First-principles data

At the EAM (force field) level, NiAgCu2 [R3m] ([0001] axis strained uniaxially by +2%) shows an energy relative to the unstrained structure of 2.442 meV per atom and a uniaxial stress σ (positive in tension) of 2.966 GPa.

At the PBEsol+D3(BJ) level, In2Ga2As3Sb [Pm] (+3% biaxial strain in the (001) plane, other dimensions held) shows an energy relative to the unstrained structure of 19.15 meV per atom and a mean biaxial stress (tension positive) of 3.776 GPa.

According to DFT-PBEsol, AuBiSe2 [P3m1] has a DOS within ~0.2 eV of EF of 0.253 states/eV per atom and a Fermi velocity averaged over the Fermi surface of 4.279 10⁵ m/s.

At the revTPSS level, SiC7 [P-43m] shows a volume of 7 A^3/atom.

According to PET-OMat-S (machine-learned potential), Co10Pd5Ni [Pm] has a ΔHf of 0.0 eV per atom.

According to TPSS, PtSi5C5Sn [P3m1] has a DOS within ~0.4 eV of EF of 0.117 states/eV per atom.

At the DFT-PBEsol level, AgCuO [Cmcm] ((100) in-plane biaxial strain of -3%) shows a length of lattice vector a of 4.786 Å, a b-axis lattice constant of 5.690 Å, a cell parameter along the c axis of 5.676 Å, a mass density of 8.054 g cm⁻³, a nearest-neighbor distance averaged over all atoms of 1.967 Å and a minimum distance from O to its nearest neighbors of 1.815 Å.

According to MACE-MPA-0 (machine-learned potential), KBiZr2O6 [Pmm2] ([010] axis strained uniaxially by +2.4%) has a volume of 15 A^3/atom.

According to DFT (LDA), Ta2MoHg [Fm-3m] (at 12 GPa) has a lowest optical phonon frequency at Γ (imaginary shown as negative) of 132.2 cm⁻¹.

At the DFT-PBE level, a sheet of WMoO6 (remark: doubtful) shows a WF of 8.4 eV.

At the PBE0 level, Janus SnSSe [P3m1] (-0.5% biaxial strain in the (0001) plane) shows a theoretical band gap of 2.1 eV. Experiment gives SnSSe (alloy, P-3m1) a band gap of 1.59 eV (nanostructure, diffuse reflectance).

According to GFN1-xTB (tight binding), AlB7N8 [P-6m2] has a theoretical band gap of 2.0 eV.